Mg2NiO3 (P63/mmc) by r2SCAN+U → V/N 9.3 Å3/atom
PrNiBi (F-43m, cubic) by r2SCAN+rVV10 → V/N 24.0 Å3/atom
Sn3(SO4)2(SeO4)4 (P21/c) by r2SCAN+rVV10 → V/N 13.2 Å3/atom
Rb3W2O8 (P2/c, monoclinic) by r2SCAN → V/N 19.3 Å3/atom
zinc blende mercury telluride by LDA → V/N 33.3 Å3/atom; vs expt.: volume = 33.85 Å³/atom (diffraction)
NbPo2 (P63/mmc, hexagonal), non-spin-polarized by r2SCAN+rVV10 → V/N 29.3 Å3/atom
calcium uranate (I41/amd, tetragonal), non-spin-polarized by r2SCAN → V/N 12.3 Å3/atom
BeB2O4 (Cc, monoclinic) by r2SCAN → V/N 7.1 Å3/atom
Au2Sn3 (P63/mmc, hexagonal) by r2SCAN → V/N 24.4 Å3/atom
Ta11TcGe24 (C222) by r2SCAN → V/N 15.9 Å3/atom
LiZn6NbMo16O56 (P1, triclinic) by r2SCAN → V/N 17.7 Å3/atom
stannous sulfate (Pnma, orthorhombic) by r2SCAN → V/N 14.9 Å3/atom; vs expt.: volume = 13.87 Å³/atom (diffraction)
HgCd2F6 (P3112, trigonal) by r2SCAN+rVV10 → V/N 13.2 Å3/atom
Ta2FeOsAl2 (C2/m) by r2SCAN → V/N 14.9 Å3/atom
Ni2Sn (P63/mmc, hexagonal) by r2SCAN → V/N 13.7 Å3/atom
LaCdTiNbO7 (Imma, orthorhombic) by PBEsol → V/N 12.6 Å3/atom
Ag8ReSb7Te16 (R-3m, rhombohedral) by LDA → V/N 25.6 Å3/atom
PuB6O12 (R-3, rhombohedral) by r2SCAN+rVV10 → V/N 10.9 Å3/atom
half-Heusler MnIrSb by r2SCAN → V/N 19.1 Å3/atom
Mn4GaSe8 (F-43m, cubic) by r2SCAN+rVV10 → V/N 21.7 Å3/atom
KSr2Cr4P4 (I4mm, tetragonal) by r2SCAN+rVV10 → V/N 22.5 Å3/atom
Nd2Co2Al (P4/mbm, tetragonal) by r2SCAN → V/N 20.6 Å3/atom
InPaO4 (P2/c, monoclinic) by r2SCAN → V/N 12.8 Å3/atom
Na3Lu2In(P2S6)3 (C2, monoclinic), non-spin-polarized by r2SCAN+rVV10 → V/N 22.8 Å3/atom